Calculated properties

With r²SCAN, we obtain for YCrO4F (C2/m) a density ρ of 3.56 g/cm³, a decomposition energy ΔE<sub>d</sub> (compound minus competing phases) of 4 meV per atom and a cohesion energy of 5.70 eV atom⁻¹.
Calculations on CsIn(SeO<sub>3</sub>)Br<sub>2</sub> (P-1) with HSE06 yield a calculated VBM–CBM gap of 4.61 eV.
With r²SCAN, we obtain for As1 Cd1 Rb1 Te3 (No. 31) a calculated VBM–CBM gap of 1.50 eV.
Calculations on the (201) surface of Fe2GeS4 (P-42m) with r²SCAN yield a surface energy σ of 0.59 J/m².
Calculations on Ni<sub>6</sub>Be<sub>5</sub>Zn<sub>3</sub> (P4/mmm) with phonons alone in r2SCAN, at 300 K yield an electron mean free path λ at 300 K (r2SCAN) of 18.8 nm.
With r²SCAN, we obtain for GaN (P6cc) a net spin moment of 0.00 μ_B/atom.
With Boltzmann equation in PET-MAD, on a structure that the potential relaxed and DFT didn't, we obtain for CuGa<sub>2</sub>PS<sub>2</sub> (I-4m2) (temperature: 300) a mean phonon thermal conductivity κ<sub>ph</sub> at 300 K from the Peierls-Boltzmann equation with a learned interatomic potential of 8.71 W/mK, a lattice thermal conductivity along the most conductive direction at 300 K from the Boltzmann transport equation with a machine-learned potential of 9.79 W/mK, a phonon thermal conductivity κ<sub>ph</sub> in the direction where it is lowest, from the Boltzmann equation with an ML potential at 300 K of 6.56 W/mK, a lattice thermal conductivity anisotropy ratio κ<sub>max</sub>/κ<sub>min</sub> at 300 K (BTE, machine-learned potential) of 1.49, an average lattice thermal conductivity without isotope scattering at 300 K from the Boltzmann transport equation with a machine-learned interatomic potential of 8.79 W/mK and a mode-averaged relative phonon linewidth ⟨Γ/ω⟩ (MLFF + BTE, 300 K) of 2.13 %.
Calculations on AuBiSb (P213) with r2SCAN+rVV10 yield an E<sub>f</sub> of -0.03 eV atom⁻¹.
Calculations on Cs<sub>4</sub>BeBi<sub>2</sub> (R-3m) with r2SCAN+rVV10 yield an E<sub>f</sub> of -0.44 eV atom⁻¹.
With r2SCANh, we obtain for Cd<sub>2</sub>SnGe<sub>2</sub>Te<sub>3</sub>Se<sub>2</sub> (P3m1) a calculated VBM–CBM gap of 1.29 eV.
Calculations on NiAs-type NiS with HSE06 yield a calculated VBM–CBM gap of 2.17 eV. As measured, it has a band gap of 0.15 eV (hexagonal NiAs-type, low-temperature phase, single crystal, optical reflectivity).
Calculations on Hf<sub>2</sub>Ti<sub>3</sub>NbN<sub>6</sub> (P4/mmm) with r²SCAN yield a net spin moment of 0.00 μ_B/atom.